DFT results

Calculations on elpasolite InAgCs<sub>2</sub>Cl<sub>6</sub> (r2SCAN+rVV10 optimized structure) with CAM-B3LYP yield a computed VBM–CBM gap of 5.14 eV. Measurements on ErPdSb (F-43m) find a band gap of 0.28 eV (polycrystal, Arrhenius slope of high-temperature resistivity). With vdW-DF2, we obtain for ErPdSb (erbium palladium antimonide) (F$\bar{4}$3m) (remark: 4f levels left out) a computed VBM–CBM gap of 0.00 eV.